[HSEsol] Cs3BP2 (space group C2/c, monoclinic): volume = 35.5 A^3/atom [experiment: volume = 36.78 Å³/atom (diffraction)]
[DFT (r2SCAN)] Sn3InTl3O12 (space group P-1, triclinic): hydrogenic donor ionization energy ED = 6.8 meV, donor Bohr radius = 56.7 Å, static dielectric constant for point-charge screening = 18.7
[r2SCAN+rVV10] ordered Sn0.1Ge0.9 (space group I-4m2, tetragonal): shear elastic modulus = 50 GPa, tensile modulus = 120 GPa
[DFT (r2SCAN)] Ni17Lu2 (space group P63/mmc, hexagonal): net magnetization = 0.47 μ_B/atom [experiment: saturation moment per atom = 0.263 μB (possible nickel contamination, not corrected)]
[r2SCAN+rVV10] AgYTe2 (space group P3m1, trigonal): net magnetization = 0.00 μ_B/atom
[DFT (r2SCAN)] Ti16PtSr15O48 (space group I4mm, tetragonal): net magnetization = 0.00 μ_B/atom
[DFT (r2SCAN)] LiAgGa2O4 (space group Pc): ΔHf = -1.75 eV/atom
[DFT (r2SCAN)] MgCa3Li6P2N8 (1 1 0) (space group P1, triclinic): surface energy = 1.07 J/m²
[r2SCAN+rVV10] Hg3Cd4O7HCl (0 0 1) (space group P21/c, monoclinic) (remark: the crystal distorts in a learned potential): electron affinity Eea calculated with a semilocal XC functional = 5.21 eV, semilocal ionization energy = 6.48 eV
[DFT (r2SCAN)] TaZrSi2PS (space group P4/nmm, tetragonal): bulk modulus K = 144 GPa
[hybrid DFT (HSE06)] MoTi7Al16O40 (space group Pmm2, orthorhombic): computed E_gap with SO coupling = 2.26 eV, density ρ = 3.83 g/cm^3, E_hull (compound itself excluded from the hull) = 28 meV atom⁻¹
[r2SCAN+U+rVV10] CuLiO2 (1 0 0) (space group P21/m, monoclinic): IP = 6.64 eV
[r2SCAN+rVV10] AuNdS2 (0001) (space group R-3m, rhombohedral) (remark: 4f levels left out): IP = 5.73 eV
[DFT (r2SCAN)] Ca3Si2Se6 (space group C2/m): ΔHf = -1.47 eV/atom
[DFT (r2SCAN)] GaMg2Lu3Ge2O12 (space group I41/acd, tetragonal): ΔHf = -2.92 eV/atom
[DFT (r2SCAN)] AlCsAs2SeS4 (1 -2 0) (space group P1, triclinic) (remark: may be polar): surface energy = 0.36 J/m²